formula; symmetry; system; method; remark; result; observed
NiSb2Te5; P-3m1; -; r²SCAN+rVV10; the magnetic order is undecided; net spin moment 0.0 Bohr magnetons per atom; -
CsMgCl3·6H2O; C2/c; -; r²SCAN; -; K_0 18 GPa; -
Cs4Mg2CoMnC12N12; P4/mmm; -; r²SCAN; -; theoretical band-gap energy 1.4 eV; -
RuReCeB6; Imm2; -; r²SCAN; -; K_0 264 GPa; -
Co2Si-type Fe2P; -; (210) slab; r²SCAN; -; surface energy γ 1.6 J m-2; -
Au2O; Pn-3m; -; r²SCAN+U; -; formation energy 0.0 eV/atom; -
WC-type CrC; P-6m2; -; r²SCAN; -; net spin moment 0.0 Bohr magnetons per atom; -
GaIn2Hf3; Pbcm; -; r²SCAN; -; theoretical band-gap energy 0.0 eV; -
GaCu2BS4; I-42m; -; AFQMC on cohesion (against r²SCAN+rVV10); -; cohesive energy correction ΔE_coh from AFQMC -0.16 eV/atom; -
Pd8V3Nb; Pmmm; double counting: fixed, bands: r2scan, kelvin: 600; r²SCAN+DMFT at 600 K with a fixed double counting; -; magnetic-ion share of the DMFT DOS at the gap edge where that share is smaller (0 if gapless or if a wide band sets the gap) 0.00 %; -
NiAlO2; C2/m; -; r²SCAN; -; V/N 10 A^3/atom; -
PbGaFe4Y8Lu4; Immm; -; r²SCAN; -; formation energy -0.2 eV/atom; -
V2Ru3O10; P4_2/mnm; -; r²SCAN+rVV10; -; net spin moment 0.0 Bohr magnetons per atom; -
CoMo6Se8; R-3; -; r²SCAN; -; net spin moment 0.0 Bohr magnetons per atom; -
ScTeI7; P6_3/mmc; -; r²SCAN+rVV10; -; theoretical band-gap energy 0.0 eV; -
Co4MnO8; P21/c; -; r²SCAN; -; net spin moment 0.0 Bohr magnetons per atom; -
Mo3B4O15; Pm; -; HSE06; -; theoretical E_g (direct) 3.95 eV; -
HgCu3S8; C2/m; -; r²SCAN+rVV10; -; K_0 82 GPa; -
AgGeSiTe4; C2/m; -; r²SCAN+rVV10; -; theoretical band-gap energy 0.0 eV; -
Cd2Au2S3; P-6m2; -; HSE06; -; theoretical band-gap energy 0.0 eV; -
Fe2MgO4; R-3m; -; r²SCAN; -; K_0 106 GPa; Fe2MgO4 (spinel, Fd-3m): bulk modulus 170.5 GPa (300 K, powder XRD equation of state)
CoTa3B4; Pmmm; -; r²SCAN; -; "maximum local magnetic moment 1.63 μ_B; volume magnetization μ_0M 0.00 T; absolute value of the spin polarization at E_F 0.00 %; energetic preference for ferromagnetism over the lowest-lying alternative ordering -5 meV per magnetic atom"; -
FeVB2O6; P312; -; G0W0 from HSE06; -; "smallest direct QP gap between same-spin bands from one-shot GW on HSE06 3.38 eV; exchange splitting of the conduction band minimum from G0W0 on top of HSE06 1.65 eV; HSE06+G0W0 band gap 3.32 eV; exchange splitting of the valence band maximum from G0W0 on top of HSE06 1.44 eV"; -
GaAuSiO5; C2/m; -; r²SCAN; -; net spin moment 0.0 Bohr magnetons per atom; -